Computed values

PBE+D3(BJ) gives Cd$_{2}$CaAs$_{2}$ in P-3m1 a computed smallest direct gap of 0.409 eV.
PBEsol gives Al$_{3}$PSb$_{2}$ in I-4m2 a computed smallest direct gap of 0.769 eV.
r²SCAN+rVV10 predicts that GaAlN2 in P4/mmm (-0.75% uniaxial strain along [110]) has a computed smallest direct gap of 2.873 eV.
GW (G0W0@PBE) predicts that c-boron arsenide (ε$_{biax}$ = -1.2% in the (110) plane) has a computed smallest direct gap of 3.979 eV. Experimentally, unstrained BAs (zinc blende, F-43m) has a smallest direct gap of 4.12 eV (300 K, spectroscopic ellipsometry).
HSE06@PBE predicts that wurtzite gallium nitride (ε$_{biax}$ = -0.75% in the (0001) plane) has a computed smallest direct gap of 3.260 eV. Experimentally, unstrained GaN (wurtzite, P63mc) has a band gap of 3.4 eV (optical).
HSE06 predicts that rock salt calcium telluride (under 6 GPa) has a computed smallest direct gap of 3.292 eV.
SCAN gives half-Heusler titanium nickel tin a computed smallest direct gap of 1.421 eV.
HSE06@PBE predicts that strontium carbide in I4/mmm (with the lattice vectors of CaC$_{2}$) has a computed smallest direct gap of 3.214 eV.
LDA gives AlBN$_{2}$ in P-4m2 (ε$_{biax}$ = +4.5% in the (001) plane) a computed smallest direct gap of 2.661 eV.
PBEsol gives half-Heusler TiNiGe in F-43m a computed smallest direct gap of 1.355 eV.
HSE06@PBE gives hexagonal lithium peroxide (ε$_{biax}$ = +1.5% in the (11-20) plane) a computed smallest direct gap of 4.332 eV. Experimentally, unstrained LiO (P63/mmc) has an optical gap of 3.0 eV (powder, 295 K, UV/Vis diffuse reflectance).
GW (G0W0@PBE) gives AlBNAs in R3m (-3% uniaxial strain along [0001]) a computed smallest direct gap of 1.878 eV.